Computed values

| formula | space group | case | theory | remark | result | expt. |
|---|---|---|---|---|---|---|
| AgBiOSe | P4/nmm | +3% biaxial strain in the (110) plane | MN12-SX | - | calculated energy band gap 1.1 eV | unstrained AgBiOSe (P4/nmm): band gap = 0.96 eV (powder, optical characterization) |
| AgRbSb2S4 | C2 | - | r2SCANh+SOC | - | calculated energy band gap 1.9 eV | - |
| YLiSe2 | I41/amd | on the lattice of LiYS2 | HSE06 | - | min. optical phonon freq. at Γ (imag. as negative) 81.05 cm^-1 | - |
| YLu3O | Pm-3m | at 0.5 GPa | r2SCAN | - | min. optical phonon freq. at Γ (imag. as negative) 110.8 cm^-1 | - |
| Mg2PdAl | P63/mmc | - | HSE06 | doubtful: it includes the strain energy of another functional's geometry | E_f -0.6 eV atom⁻¹ | - |
| SnSb2Te4 | R-3m | +2.4% biaxial strain in the (0001) plane | LDA | - | calculated energy band gap 0.0 eV | - |
| CaFe2Si2 | I4/mmm | +2% uniaxial strain along [100], other dimensions held | r2SCAN | without LO-TO splitting | highest-frequency Γ mode without LO–TO splitting 358 cm^-1 | - |
| Cu2PbO3 | Cmmm | on the lattice of BaCu2O3 | PBEsol | - | average DOS within approximately ±0.2 eV of the Fermi level 0.328 states/eV per atom | - |